Formula & Symmetry & Functional & Result & measured \\
\hline
YMg2Cu4 & I4/mmm & r2SCAN & wavelength of the dip in reflectivity 500 nm; reflectivity at the dip wavelength 52 % & - \\
CaBi2F8 & I4/mmm & r2SCAN & m$_{e}$* 0.54 m_e & - \\
Cr1 O6 Sb1 Sr2 & P2$_{1}$/c & r2SCAN+U & largest spin magnetic moment in an atom-centered sphere 2.43 μ_B; energy of the lowest competing magnetic order relative to the lowest altermagnetic order -1.9 meV per magnetic atom & Cr1 O6 Sb1 Sr2 (P-1): ordered moment = 2.368 μB (for Cr, 2 K, neutron powder diffraction) \\
Sc2RhIn & P4/mmm & r2SCAN & heat of formation -0.8 eV/atom & - \\
Au3 Ca4 Rh1 & R-3m & r2SCAN & (ρλ)_max (worst transport axis) 12.5 ×10⁻¹⁶ Ω m² & - \\
La2Ti2O7 & Cmc21 & r2SCAN & single-crystal elastic constant C11 323 GPa; single-crystal elastic constant C12 95.3 GPa; single-crystal elastic constant C13 154 GPa; single-crystal elastic constant C22 217 GPa; single-crystal elastic constant C23 60.3 GPa; single-crystal elastic constant C33 193 GPa & - \\
Ag5 F4 S1 & I4/m & r2SCAN & single-crystal elastic constant C16 9.4 GPa & - \\
Al5 Cu1 La1 Rh1 & Imm2 & r2SCAN & number of electrons in occupied 5d states per La atom 2.2; La 5d-band center vs. E$_{F}$ (occupied states) -2.39 eV; number of electrons in occupied 4f states per La atom 0.2; La 4f-band center vs. E$_{F}$ (occupied states) -1.62 eV; number of electrons in occupied 4d states per Rh atom 8.5; Rh 4d-band center vs. E$_{F}$ (occupied states) -3.22 eV & - \\
Cu6 Pd1 & R-3m & r2SCAN & (ρλ)_max (worst transport axis) 9.66 ×10⁻¹⁶ Ω m² & - \\
K1 Na2 Np1 O4 & Fmmm & r2SCAN+U & calculated lowest direct bandgap 2.14 eV; calculated E$_{g}$^SOC 1.99 eV & - \\
Ba1 Cu2 Mg1 & P6$_{3}$/mmc & r2SCAN & Bader partial charge averaged over Ba sites 1.11 e; Bader partial charge averaged over Mg sites 1.32 e; Bader partial charge averaged over Cu sites -1.21 e & - \\
La2 Li3 Np1 Se6 & C2/m & r2SCAN+rVV10 & total magnetic moment per atom 0.0 μ_B/atom & - \\
Be1 Cd1 S2 & Pmc2$_{1}$ & r2SCAN & heat of formation -1.0 eV/atom & - \\
La1 Pd1 Y1 Zn1 & Amm2 & r2SCAN & ħω_p (intraband, unscreened) 3.46 eV; smallest principal value of unscreened ħω_p 3.03 eV; lowest plasmon frequency 11.92 eV; localized surface plasmon resonance quality factor −ε$_{1}$/ε$_{2}$ at 633 nm 0.63; solar absorptance α$_{s}$ (opaque) 39 %; visible light transmission (VLT) through a 10 nm film 38 % & - \\
γ-SnF$_{2}$ & P4$_{1}$2$_{1}$2 & r2SCAN & energy separation between the two highest valence bands 0.66 eV & - \\
As2 Co8 O16 Te1 & P2$_{1}$/c & r2SCAN+U & number of electrons in occupied 5s states per Te atom 0.7; occupied Te 5s band center relative to the valence band maximum -11.17 eV; number of electrons in occupied 5p states per Te atom 1.2; occupied Te 5p band center relative to the valence band maximum -7.23 eV; number of electrons in occupied 2p states per O atom 5.1; occupied O 2p band center relative to the valence band maximum -4.02 eV & - \\